Comparing methods with experiment: lattice constant a

CeCoGe (P4/nmm): lab: 4.17 Å (diffraction) | calculated: GGA-PBEsol 4.096 Å
Eu4OBr6 (P63mc): lab: 9.82 Å (X-ray diffraction) | calculated: PBE+U 9.962 Å
DyRhIn5 (P4/mmm): lab: 4.591 Å (single crystal, single-crystal X-ray diffraction) | calculated: GGA-PBEsol 4.584 Å
rock-salt CaSe (Fm-3m): lab: 5.91 Å (host lattice for dilute Eu2+ doping); 5.924 Å | calculated: HSE 5.94 Å; GGA-PBE 5.959 Å; r²SCAN 5.943 Å